## A15 PdV3 (space group Pm-3n), +1% uniaxial strain along [111]
GGA-PBEsol results
average volume per atom: 13.4 Å³ per atom
expt.: unstrained PdV3 (Pm-3n): volume 13.96 Å³/atom (diffraction)